Calculated properties

We ran PBE+U on EuSnGe2P3 [Pmc21, No. 26] and found that its volume per atom is 24 Å³ per atom.
We ran WC on a sheet of PbTe and found that its valence band maximum below the vacuum level is 5.0 eV.
When BiRuFe2O6 [R3] is calculated with MACE-MPA-0 (machine-learned potential), the volume per atom is 12 Å³ per atom.
We ran PET-MAD-S 1.6 (machine-learned potential) on La5Sb3 [P63/mcm, No. 193] (cell parameters taken from La5Pb3) (remark: without LO-TO splitting) and found that its maximum zone-center phonon frequency (no LO-TO splitting) is 125 cm-1.
We ran PET-OMAD-S+D3(BJ) (machine-learned potential) on Sb2S3 [C2/m, No. 12] and found that its volume per atom is 22 Å³ per atom. In the lab, Sb2S3 (Pnma) shows a volume of 24.37 Å³/atom (diffraction).
We ran GFN1-xTB (tight binding) on SnSi3C2Ge2 [Cm, No. 8] and found that its mean density of states in a window of roughly ±0.2 eV centred on EF is 0.033 states/eV per atom, its arithmetic mean of the Voigt and Reuss shear moduli is 55.89 GPa, its isotropic Young's modulus in the Voigt–Reuss–Hill (VRH) scheme is 143.8 GPa, its Poisson's ratio νH in the Hill approximation is 0.286, its hardness (Vickers, empirical estimate) is 8.439 GPa and its longitudinal sound speed in the polycrystalline material is 6.397 km s⁻¹.
When WMoS4 [R3m] (+2.25% biaxial strain in the (0001) plane) is calculated with GFN1-xTB (tight binding), the hole effective mass (harmonic mean over directions) is 0.594 mₑ, the E_strained − E_unstrained is 11.20 meV atom⁻¹ and the mean in-plane stress σ∥ (positive = tensile) is 4.496 GPa.
When Gd3CuSi2 [Pnma, No. 62] is calculated with PBE+U, the volume per atom is 23 Å³ per atom.
We ran PBE on cubic TiS2 (ε_biax = +1.5% in the (001) plane) and found that its volume per atom is 20 Å³ per atom. Experiment gives unstrained TiS2 (C2/m) a volume of 39.12 Å³/atom (diffraction).
When B20 OsSi (+2% biaxial (111) strain at constant perpendicular cell length) is calculated with PBEsol (remark: without LO-TO splitting), the maximum zone-center phonon frequency (no LO-TO splitting) is 473 cm-1.
When GeSi5 [C2/m, No. 12] (uniaxial [010] strain of +1%) is calculated with GFN1-xTB (tight binding), the volume per atom is 22 Å³ per atom.
We ran PBEsol on BaPd2As2 [P4/mmm] and found that its mean density of states in a window of roughly ±0.2 eV centred on EF is 0.429 states/eV per atom.